Calculated properties

CsTaO(OH)₄ in Imm2 was studied in r2SCAN, where its calculated min. direct gap equals 4.47 eV.

Within r2SCAN, from the optical spectrum, AgIr2S4 in Fd-3m is found to have a Drude plasma energy ħω_p of 2.10 eV.

Within r2SCAN+rVV10, NH₃OF₄ in P1 is found to have a magnetic moment of 0.00 Bohr magnetons per atom.

SrHCl in P4/nmm was studied in HSE06, where its volume equals 19.7 Å^3/atom. In experiments on it, the volume is 19.50 Å³/atom (diffraction).

LuAgCd3Se5 in P3m1 (temperature: 300, bands: hse06, carriers: electrons, doping: 19) was studied in strained cells' levels (r2SCAN, without spin-orbit coupling), where its CBM deformation potential E_def equals 4.2 eV.

Within G0W0 with spin-orbit coupling, Li3YBi2Se2S4 in P-3m1 is found to have a calculated band gap of 1.48 eV.

alpha-GaGeTe (temperature: 600, doping: 20) was studied in r2SCAN, where its conductivity effective mass at an electron concentration of 10²⁰ cm⁻³ and 600 K equals 0.21 m_0, its n-type N_v*K* at 600 K and a carrier density of 10²⁰ cm⁻³ equals 6.1, its peak thermoelectric power factor (PF) for electrons along the most favorable axis at 600 K with a constant relaxation time of 10 fs equals 40.1 μW/(cm K²), its conductivity effective mass at a hole concentration of 10²⁰ cm⁻³ and 600 K equals 0.33 m_0, its p-type Fermi surface complexity factor N_v*K* at 10²⁰ cm⁻³ and 600 K equals 1.2 and its peak thermoelectric power factor (PF) for holes along the most favourable axis at 600 K with a constant relaxation time of 10 fs equals 16.9 μW/(cm K²).

Ru₂BeSi in Fm3̄m was studied in isotropic Eliashberg theory in r2SCAN, where its T_c obtained from the isotropic Eliashberg equations with the r²SCAN functional equals 0.9 K.